DFT results

RbPN2 [I4/mcm, no. 140] was studied in PBEsol (remark: doubtful), where its static dielectric constant ε0 equals 6.9.

GaPOS3 [P1] was studied in MACE-MPA-0 (machine-learned potential), where its volume equals 21.9 A^3/atom.

Within HSE06, Cu2NiSiO4 [P2/m] is found to have a cell length a of 5.111 angstrom, a b lattice parameter of 2.816 angstrom, a c lattice constant of 5.908 angstrom, a D_calc of 5.727 g cm⁻³, a mean nearest-neighbor separation of 1.831 angstrom and a lattice angle β of the conventional cell of 108.6 deg.

rock-salt InTe ((111) in-plane biaxial strain of -2.4%) was studied in MACE-MPA-0 (machine-learned potential), where its volume equals 30.5 A^3/atom. In experiments on unstrained InTe (Fm-3m), the volume is 29.22 Å³/atom (diffraction).

Pb4GeSe2Te3 [R3m, no. 160] was studied in PBEsol, where its volume equals 29.8 A^3/atom.

MgCdTeS [Pm, no. 6] was studied in r²SCAN+D3(BJ), where its direction-averaged optical dielectric constant equals 5.457 and its direction-averaged n(0) equals 2.336.

Cu2CdGeSe3Te [Cm, no. 8] (uniaxially strained by +0.5% along [010]) was studied in HSE06, where its calculated VBM–CBM gap equals 0.81 eV.

Within HSE06, NaBiF4 [I4_1/amd, no. 141] (remark: without LO-TO splitting) is found to have a highest optical phonon frequency at Γ of 440 cm^-1.

Within PET-OMat-S (machine-learned potential), Ag2ZnSiTe4 [I-4, no. 82] is found to have a Voigt–Reuss–Hill shear modulus of 15.83 GPa, an isotropic Young's modulus in the Voigt–Reuss–Hill (VRH) scheme of 42.10 GPa, a C11 of 56.60 GPa, a C12 of 35.14 GPa, a C13 of 34.61 GPa and a C33 of 50.28 GPa.

Within M08-SO, InGa2Al2As5 [I-4m2, no. 119] is found to have a calculated lowest direct bandgap of 2.978 eV.

Within PET-OMat-S (machine-learned potential), Mg2STe [P3m1] (-1% uniaxial strain along [0001]) is found to have a ΔE vs. the undeformed cell of 0.427 meV per atom and a uniaxial stress σ (positive in tension) of -0.489 GPa.

Within HSE06, AgRhCu3 [P2/m, no. 10] is found to have a calculated VBM–CBM gap of 0.00 eV.